r2SCAN predicts that hexagonal titanium tin nitride (Ti₄SnN₃) (P6₃/mmc) has a mean atomic volume of 11.8 A^3/atom. r2SCAN gives trigonal Ti₃Ru₂Ir intermetallic (P3̄m1) a mean atomic volume of 14.5 A^3/atom. r2SCAN gives Dy2O2Te (I4/mmm) a mean atomic volume of 19.1 A^3/atom. Measurements on it find a volume of 19.09 Å³/atom (diffraction). r2SCAN predicts that Ac3ThPbAs3 (Pm-3m) has a mean atomic volume of 33.2 A^3/atom. r2SCAN predicts that tetragonal Ni₂PdZn₂ intermetallic (I4/mmm) has a mean atomic volume of 12.3 A^3/atom. r²SCAN+rVV10 predicts that orthorhombic sodium lanthanum tin selenide (NaLaSnSe₄) (Ama2) has a mean atomic volume of 27.9 A^3/atom. PBEsol gives tetragonal strontium palladium nitride (SrPdN) (P4₂/mmc) a mean atomic volume of 18.2 A^3/atom. r2SCAN gives hexagonal lithium nickel antimonide (LiNiSb) (P6₃/mmc) a mean atomic volume of 17.4 A^3/atom. r2SCAN predicts that trigonal Y₂Zn₃Sn intermetallic (P3m1) has a mean atomic volume of 21.4 A^3/atom. r2SCAN gives monoclinic Hg₃Sb₂OF₆ (C2) a mean atomic volume of 21.7 A^3/atom. r2SCAN gives tetragonal Mo₅Re₃ intermetallic (P4̄m2) a mean atomic volume of 15.4 A^3/atom. r2SCAN gives rhombohedral copper thorium nitride (CuTh₂N₃) (R3̄m) a mean atomic volume of 17.6 A^3/atom.